Computed values

## Li$_2$AuSn$_2$(001) slab (space group I4$_1$/amd), 14.7 Å slab
r²SCAN+SOC results
workfunction: 3.88 eV

## MgCd2Hg2S5 (space group I-4m2), (100) surface, 8.3 Å film
HSE06 hybrid DFT results
E$_{vac}$ − E$_{CBM}$: 4.16 eV

## NbWTe4 (space group P-3m1, #164), Ta_W defect, 1 out of 6
r²SCAN+rVV10 results
a-axis length: 3.624 Å
unit-cell edge length c: 28.06 Å
average distance from the dopant site to its 6 nearest neighbors: 2.777 Å
relative variation of the volume per atom: 0.340 %

## YTaN$_2$O(100) slab (space group Pnma), 8.5 Å slab
MACE-MPA-0 (machine-learned potential) results
E$_{surf}$: 1.41 J/m²

## PtPdNi2 (space group R3m), (11-20) surface, 8.0 Å film
r2SCAN meta-GGA results
remark: doubtful
D(E) averaged from about 0.2 eV below to about 0.2 eV above E$_F$: 0.792 states/eV per atom

## HfTi$_2$Ru$_6$Fe$_3$C$_3$ (space group C2/m)
PET-OMat-S (machine-learned potential) results
S-wave velocity of the polycrystalline material: 4.001 km/s
Debye temperature (elastic): 570.8 K

## Ru$_6$CoCuAl$_8$ (space group P4/mmm), neutral vacancy on the Ru sublattice ($\mathrm{V_{Ru}}$) (site 4 of 4), periodic cell with 32 atoms
DFT (PBEsol) results
remark: doubtful
D(E) averaged from about 0.4 eV below to about 0.4 eV above E$_F$: 0.565 states/eV per atom

## SrNiF4, (010) film, about 7 Å thick (on the ordered crystal's own axes), with H for the outermost F
r2SCAN meta-GGA results
max. atomic spin moment m$_s$: 1.656 μ_B

## vacancy-ordered double perovskite rubidium hexabromopalladate(IV) (space group Fm$\bar{3}$m), (110) surface, 14.6 Å slab
DFT (PBEsol) results
E$_{vac}$ − E$_{VBM}$: 6.37 eV

## plutonium phosphide (space group Fm$\bar{3}$m)
DFT (PBEsol) results
a-axis length: 5.573 Å
experimental value: a = 5.644 Å (rocksalt, in equilibrium with phosphorus)

## LaAu$_2$Ge$_2$ (space group P4/nmm), neutral vacancy on the La sublattice ($\mathrm{V_{La}}$), 40-atom supercell, referenced to the pure elements
r2SCAN meta-GGA results
formation energy: 4.43 eV

## Co$_2$Pd$_3$Pt$_5$Cu$_6$ (space group P1)
HSE06 hybrid DFT results
remark: doubtful: it includes the strain energy of another functional's geometry
formation energy: -0.17 eV atom⁻¹

## K3WS4 (space group I-43m), neutral S-on-W antisite, 32-atom cell
optB88-vdW results
D(E) averaged from about 0.4 eV below to about 0.4 eV above E$_F$: 0.395 states/eV per atom

## La$_2$AgSi$_3$ (space group P$\bar{6}$m2), neutral vacancy on the La sublattice ($\mathrm{V_{La}}$), periodic cell with 24 atoms
DFT (PBEsol) results
D(E) averaged from about 0.4 eV below to about 0.4 eV above E$_F$: 0.608 states/eV per atom

## Ti$_2$RhN(11$\bar{2}$0) slab (space group R$\bar{3}$m), 5.8 Å slab
HISS results
calculated bandgap energy: 0.00 eV

## zinc monosulfide (space group P3m1), vanadium substitutional on Zn (site 3 of 8), 1 out of 24
PBEsol+DMFT results
maximum PM-phase persistent d-shell moment: 2.863 μ_B
maximum instantaneous local moment of a d shell: 2.974 μ_B

## Pt2Ni3B2 (space group C2/m)
r2SCAN meta-GGA results
formation energy: -0.24 eV atom⁻¹

## SrAu$_2$SiSe$_4$(010) slab (space group I222), 7.7 Å slab
HISS results
remark: doubtful: it includes the strain energy of another functional's geometry
E$_{surf}$: 0.36 J/m²

## hafnium(III) nitride(10$\bar{1}$0) slab (space group P6$_3$/mmc), 8.1 Å slab
r²SCAN+D3(BJ) results
remark: doubtful
D(E) averaged from about 0.2 eV below to about 0.2 eV above E$_F$: 0.318 states/eV per atom

## ordered Hf$_2$In$_{0.5}$Ga$_{0.5}$ (space group P4/mcc), neutral vacancy on the Hf sublattice ($\mathrm{V_{Hf}}$), periodic cell with 24 atoms
DFT (PBEsol) results
D(E) averaged from about 0.4 eV below to about 0.4 eV above E$_F$: 0.918 states/eV per atom

## VMoC (space group Pca2$_1$), B substitutional on C ($\mathrm{B_{C}}$), 1 out of 8
PET-MAD-S 1.6 (machine-learned potential) results
substitutional energy: 0.52 eV

## CaCrF5 (space group C2/c)
HSE06 hybrid DFT results
a-axis length: 8.993 Å
b-axis lattice constant: 6.502 Å
unit-cell edge length c: 7.570 Å
crystallographic density D$_x$: 3.094 g/cm^3
average nearest-neighbor distance ⟨d$_{NN}$⟩: 1.946 Å
conventional-cell β: 114.9 degrees
experimental value: a = 9.005, b = 6.472, c = 7.533 Å (crystal structure refinement, on the paper's own axes)

## Sr$_2$Pt$_4$Ga$_3$Bi (space group C222), Sn substitutional on Ga ($\mathrm{Sn_{Ga}}$) (4-fold site), 1 out of 9
BLYP results
remark: doubtful: it includes the strain energy of another functional's geometry
substitutional energy: 0.31 eV

## VAlF$_5$(001) slab (space group Immm), 3.8 Å slab
DFT (PBEsol) results
remark: doubtful: the cell isn't fully relaxed
max. atomic spin moment m$_s$: 2.436 μ_B

## tetragonal indium(II) telluride, P substitutional on Te ($\mathrm{P_{Te}}$), 1 out of 16
r2SCAN meta-GGA results
remark: doubtful
net spin magnetic moment per cell: 0.261 μ_B
max. atomic spin moment m$_s$: 0.049 μ_B

## Ruddlesden-Popper Ba2ZrO4 (space group I4/mmm), Ir substituting for Zr, 1 in 5
DFT (PBEsol) results
net spin magnetic moment per cell: 1 μ_B
max. atomic spin moment m$_s$: 0.478 μ_B

## Nb$_2$Sn$_3$S$_7$Se$_3$ (space group Cm), sheet, layer count 1
SG4 results
E$_{vac}$ − E$_{VBM}$: 5.45 eV

## ordered Si$_{0.5}$Ge$_{0.25}$Sn$_{0.25}$ (space group I2$_1$2$_1$2$_1$), neutral Si on the Ge site ($\mathrm{Si_{Ge}}$), periodic cell with 32 atoms
DFT (PBEsol) results
calculated HOMO-LUMO energy gap ΔE$_{HL}$: 0.182 eV

## Pd$_2$AuSi$_4$ (space group R$\bar{3}$m), Ge substitutional on Si ($\mathrm{Ge_{Si}}$) (7-fold site), 1 out of 28
HSE06 hybrid DFT results
substitutional energy: 0.24 eV

## AuRhGeSeS$_3$ (space group C2/m)
GW (G0W0 from r²SCAN) results
calculated bandgap energy: 0.92 eV

## VMo2NbS8 (space group Cm), neutral H interstitial, 24-atom cell, from the pure elements
HSE06+D3(BJ) results
remark: doubtful: it includes the strain energy of another functional's geometry
formation energy: -0.38 eV

## NbIrCo4 (space group F-43m)
DFT-LDA results
D(E) averaged from about 0.4 eV below to about 0.4 eV above E$_F$: 1.486 states/eV per atom
spin polarisation in the vicinity of the Fermi level: -42.84 %
max. atomic spin moment m$_s$: 1.174 μ_B